calcium difluoride in Fm$\bar{3}$m, no. 225 by r²SCAN+rVV10 (remark: without LO-TO splitting) → highest optical phonon frequency at Γ 341 cm-1 [measured: highest zone-centre phonon 320 cm⁻¹ (fluorite, Raman spectroscopy)]